Formula  Space group  System  Functional  Remark  Result  measured
Ga3 In1 N3 Sb1  Pm, monoclinic  -  r²SCAN+rVV10  doubtful  density of states within about 0.2 eV of the Fermi level 0.152 states/eV per atom  -
Ti2LiSb3  P-4m2  on the lattice of Ti2ZnSb3  LDA (VWN)  -  density of states within about 0.2 eV of the Fermi level 0.770 states/eV per atom  -
Y2Rh3Al  R-3m  -  DFT-r2SCAN  -  density of states within about 0.2 eV of the Fermi level 0.423 states/eV per atom; Drude plasma energy (mean over directions) 4.105 eV; Drude plasma energy (in the basal plane) 3.416 eV; Drude plasma energy (along c) 5.216 eV; resistivity times mean free path, ρλ (mean over directions) 16.14 10⁻¹⁶ Ω m²; resistivity times mean free path, ρλ (in the basal plane) 21.05 10⁻¹⁶ Ω m²  -
Ga3AlN3Sb  P3m1  -  optB86b-vdW  -  density of states within about 0.2 eV of the Fermi level 0.154 states/eV per atom  -
PtPd2Cu  P4/mmm  -  r²SCAN+rVV10  -  density of states within about 0.2 eV of the Fermi level 0.883 states/eV per atom; mean Fermi velocity 4.124 10⁵ m/s  -
B1 Fe1  Cmcm, orthorhombic  -  r²SCAN+rVV10  -  density of states within about 0.2 eV of the Fermi level 0.469 states/eV per atom; mean Fermi velocity 3.924 10⁵ m/s; spin polarisation near the Fermi level -48.38 %; largest spin moment on one atom 2.024 μB  B1 Fe1 (Pnma): ordered moment = 1.1 μB (for Fe, 4 K, magnetisation)
ZrMoSe4  C2/m  -  r²SCAN+rVV10  -  density of states within about 0.2 eV of the Fermi level 0.294 states/eV per atom; spin polarisation near the Fermi level 88.91 %; largest spin moment on one atom 1.739 μB  -
Cu2Sb  Fm-3m  -  DFT-r2SCAN  -  density of states within about 0.2 eV of the Fermi level 0.361 states/eV per atom; mean Fermi velocity 9.365 10⁵ m/s  -
Hf1 Ni1 Si4 Ti2  Pm, monoclinic  -  r²SCAN+SOC  -  density of states within about 0.2 eV of the Fermi level 0.537 states/eV per atom  -
CaLuGaSi  Amm2  -  SCAN  -  density of states within about 0.2 eV of the Fermi level 0.630 states/eV per atom  -
BaIrRhB2  I-4m2  -  DFT-HSE06  -  density of states within about 0.2 eV of the Fermi level 0.143 states/eV per atom; shear modulus (Hill average) 63.70 GPa; Young's modulus (Hill average) 158.8 GPa; elastic constant C11 294.7 GPa; elastic constant C12 96.89 GPa; elastic constant C13 29.07 GPa  -
C2 Hf4 In1 Mg1  P-6m2, hexagonal  -  SCAN+rVV10  -  density of states within about 0.2 eV of the Fermi level 0.439 states/eV per atom  -